Within r2SCAN meta-GGA, a neutral missing niobium atom (next to 1 C and 5 N) in NbTiCN (No. 99) (calculated in a cell of 32 atoms) is found to have a mean radial shift ⟨Δr⟩ of the defect's first neighbours (negative if inward) of 0.041 Å and a largest displacement magnitude among host-lattice atoms of 0.115 Å.
Within GGA-PBEsol, a neutral missing arsenic atom in NiNb4As (No. 124) (calculated in a cell of 24 atoms) is found to have a N(E) within ~0.4 eV of EF of 1.023 states/eV per atom.
Experiment gives CrInO3 (Pnma) an ordered moment of 2.5 μB (for Cr, 1.5 K, neutron powder diffraction). Within r2SCAN+rVV10, CrInO3 (No. 148) is found to have a maximum site-projected spin moment of 2.588 μ_B.
Within HSE06 hybrid DFT, Al4GaAs3Sb2 (No. 119) is found to have a lattice constant a of 4.157 Å and a c of 29.39 Å.
Bi3Ni (No. 62) was studied in HSE06 hybrid DFT, where its N(E) within ~0.4 eV of EF equals 0.406 states/eV per atom.
a (100)-oriented Pd2YSi surface (No. 62) (film thickness 7.3 Å) was studied in HSE06 hybrid DFT, where its theoretical band gap equals 0.0 eV.
In4Ni2Mg (No. 166) was studied in WC, where its N(E) within ~0.2 eV of EF equals 0.472 states/eV per atom.
Antimony at the germanium position (site 2 of 2) in Y8Ge5S (No. 82) (1/10 substitution) was studied in r2SCAN meta-GGA, where its ΔE_sub equals -0.2 eV.
Within HSE06 hybrid DFT, hafnium at the antimony position (6-fold site) in Sb4Te3 (No. 166) (1/16 substitution) is found to have a theoretical HOMO-LUMO gap of 0.000 eV.
a (001)-oriented Ti6C2N surface (No. 136) (film thickness 9.2 Å) was studied in r2SCAN meta-GGA, where its N(E) within ~0.2 eV of EF equals 0.806 states/eV per atom.
Within GGA-PBEsol, a neutral Cu-on-Ni antisite (next to 3 Cu and 9 Ni) in Ni3Cu (C2/m) (36-atom cell, Cu-rich) is found to have a defect formation enthalpy ΔHf of 0.1 eV.
RhVSb (No. 216) was studied in GGA-PBEsol, where its N(E) within ~0.2 eV of EF equals 0.903 states/eV per atom, its average electron speed at the Fermi level equals 1.645 10⁵ m/s, its spin polarisation near the Fermi level equals 99.56 % and its maximum site-projected spin moment equals 1.105 μ_B.